{"compound": "Cr2VO6", "space_group": "C2/m", "method": "r2SCAN+U", "largest local moment [Bohr magnetons]": 2.14, "magnetisation μ_0M [T]": 0.67, "absolute spin polarisation at the Fermi level [%]": 100, "energy gain of the FM state over the most stable alternative spin configuration [meV per magnetic atom]": 18.5}
{"compound": "monoclinic CoMnN₃V", "space_group": "Cc", "method": "r2SCAN", "largest local moment [Bohr magnetons]": 3.49, "magnetisation μ_0M [T]": 0.35, "absolute spin polarisation at the Fermi level [%]": 100}
{"compound": "RbNaNi2F6", "space_group": "Amm2", "method": "r2SCAN+rVV10", "largest local moment [Bohr magnetons]": 1.67, "magnetisation μ_0M [T]": 0.00, "energy gain of the FM state over the most stable alternative spin configuration [meV per magnetic atom]": -118.3}
{"compound": "CsTcO(OH)F2", "space_group": "Pnma", "method": "HSE06", "largest local moment [Bohr magnetons]": 1.57, "magnetisation μ_0M [T]": 0.00, "energy gain of the FM state over the most stable alternative spin configuration [meV per magnetic atom]": -159}
{"compound": "KCr4S8", "space_group": "P-6m2", "method": "PBEsol", "largest local moment [Bohr magnetons]": 0.51, "magnetisation μ_0M [T]": 0.04, "energy gain of the FM state over the most stable alternative spin configuration [meV per magnetic atom]": -4}
{"compound": "monoclinic Cs₂FeO₄Sc", "space_group": "C2", "method": "r2SCAN+U", "largest local moment [Bohr magnetons]": 3.70, "magnetisation μ_0M [T]": 0.00, "energy gain of the FM state over the most stable alternative spin configuration [meV per magnetic atom]": -248}
{"compound": "hexagonal CsNiO₃", "space_group": "P6₃/mmc", "method": "r2SCAN+U", "largest local moment [Bohr magnetons]": 0.29, "magnetisation μ_0M [T]": 0.14, "absolute spin polarisation at the Fermi level [%]": 100, "energy gain of the FM state over the most stable alternative spin configuration [meV per magnetic atom]": 6}
{"compound": "tetragonal F₆KMo", "space_group": "P4₂/mcm", "method": "r2SCAN+U", "remark": "the magnetic order is undecided", "largest local moment [Bohr magnetons]": 0.53, "magnetisation μ_0M [T]": 0.09, "energy gain of the FM state over the most stable alternative spin configuration [meV per magnetic atom]": 0.0}
{"compound": "BaMnGe", "space_group": "P4/nmm", "method": "r2SCAN", "largest local moment [Bohr magnetons]": 4.08, "magnetisation μ_0M [T]": 0.00, "absolute spin polarisation at the Fermi level [%]": 0.0, "energy gain of the FM state over the most stable alternative spin configuration [meV per magnetic atom]": -233, "lab value": "ordered moment = 3.7 μB (powder, for Mn, neutron diffraction)"}
{"compound": "Rb6Ni5Mn6O23", "space_group": "P1", "method": "r2SCAN+U", "largest local moment [Bohr magnetons]": 2.63, "magnetisation μ_0M [T]": 0.00, "energy gain of the FM state over the most stable alternative spin configuration [meV per magnetic atom]": -5}
{"compound": "tetragonal HgOs", "space_group": "P4/mmm", "method": "r2SCAN", "largest local moment [Bohr magnetons]": 1.60, "magnetisation μ_0M [T]": 0.58, "absolute spin polarisation at the Fermi level [%]": 30, "energy gain of the FM state over the most stable alternative spin configuration [meV per magnetic atom]": 43}
{"compound": "CoPa2O6", "space_group": "Immm", "method": "r2SCAN+U", "largest local moment [Bohr magnetons]": 2.71, "magnetisation μ_0M [T]": 0.00, "energy gain of the FM state over the most stable alternative spin configuration [meV per magnetic atom]": -2}